Computed values

| crystal | space group | case | method | remark | result | experiment |
|---|---|---|---|---|---|---|
| MnFe | Cmmm | - | PBEsol | doubtful | cell length a 3.469 Å; b 10.38 Å; lattice parameter c 3.475 Å; D_calc 8.826 g/cm^3; average distance from each atom to its closest neighbor 2.435 Å | - |
| SrHOI | P63mc | at 1.5 GPa | r2SCAN | - | cell length a 4.222 Å; lattice parameter c 11.34 Å; D_calc 4.393 g/cm^3; average distance from each atom to its closest neighbor 1.871 Å; d_min(O–first shell) 0.968 Å; longest O bond length in the first coordination shell 0.968 Å | - |
| K2BaTa2O7 | I4/mmm | at 8 GPa | HSE06 | - | cell length a 3.950 Å; lattice parameter c 21.27 Å; D_calc 6.898 g/cm^3; average distance from each atom to its closest neighbor 2.104 Å; d_min(O–first shell) 1.826 Å; longest O bond length in the first coordination shell 2.141 Å | - |
| Sn7Ge4Si | P3m1 | +1.6% biaxial strain in the (0001) plane | r2SCAN | - | cell length a 4.443 Å; lattice parameter c 21.35 Å; D_calc 5.230 g/cm^3; average distance from each atom to its closest neighbor 2.670 Å; d_min(Sn–first shell) 2.616 Å; longest Sn bond length in the first coordination shell 2.818 Å | - |
| TaWAu8 | Cmmm | - | r2SCAN | - | cell length a 4.073 Å; b 20.76 Å; lattice parameter c 4.076 Å; D_calc 18.70 g/cm^3; average distance from each atom to its closest neighbor 2.859 Å | - |
| MgCd2Zn2O5 | R3m | +2% biaxial strain in the (10-10) plane | HSE06 | - | cell length a 3.308 Å; lattice parameter c 42.75 Å; D_calc 5.541 g/cm^3; average distance from each atom to its closest neighbor 2.020 Å; d_min(Cd–first shell) 2.162 Å; longest Cd bond length in the first coordination shell 2.214 Å | - |
| cotunnite (PbCl2) | Pnma | at 8 GPa | r2SCAN | - | cell length a 7.111 Å; b 4.365 Å; lattice parameter c 8.725 Å; D_calc 6.821 g/cm^3; average distance from each atom to its closest neighbor 2.848 Å; d_min(Pb–first shell) 2.812 Å | PbCl2 (Pnma): a = 7.605 Å (compiled crystal data, on the paper's own axes); PbCl2 (cotunnite, Pnma) at ambient pressure: density = 5.91 g/cm³ |
| rhombohedral BiAlO3 | R3c | - | HSE06 | - | cell length a 5.366 Å; lattice parameter c 13.38 Å; D_calc 8.479 g/cm^3; average distance from each atom to its closest neighbor 1.943 Å; mean bond length at the Al site for 6-fold coordination 1.925 Å | a = 5.375, c = 13.391 Å (powder), density = 8.201 g/cm³ (perovskite, from unit-cell volume) |